D019 Fe3Ge (P63/mmc)
functional: r2SCAN
volume: 12 Å³/atom
experiment: volume = 12.21 Å³/atom (diffraction)